r2SCAN+rVV10 gives Tl2MgSe2 (P-4m2) a computed smallest direct gap of 1.71 eV. HSE06 gives CsHfIO6 (Imma) a computed smallest direct gap of 2.79 eV. HSE06 gives manganese(II) iodide (P-3m1) a computed smallest direct gap of 3.71 eV. In the lab, MnI2 (P-3m1) shows a band gap of 4.4 eV (film, 1 layer, scanning tunnelling microscopy and spectroscopy). r2SCAN+rVV10 predicts that Ba3H2I4 (P21/m) has a computed smallest direct gap of 3.15 eV. HSE06 gives SrBi2O3(TeO3) (Cmc21) a computed smallest direct gap of 3.90 eV. HSE06 predicts that Ba2OI2 (Ibam) has a computed smallest direct gap of 4.27 eV. HSE06 gives Cs2AgNbTe4 (Fddd) a computed smallest direct gap of 2.08 eV and a computed E_gap with SO coupling of 1.81 eV. HSE06 predicts that K4Zr3Se14 (C2/c) has a computed smallest direct gap of 2.25 eV.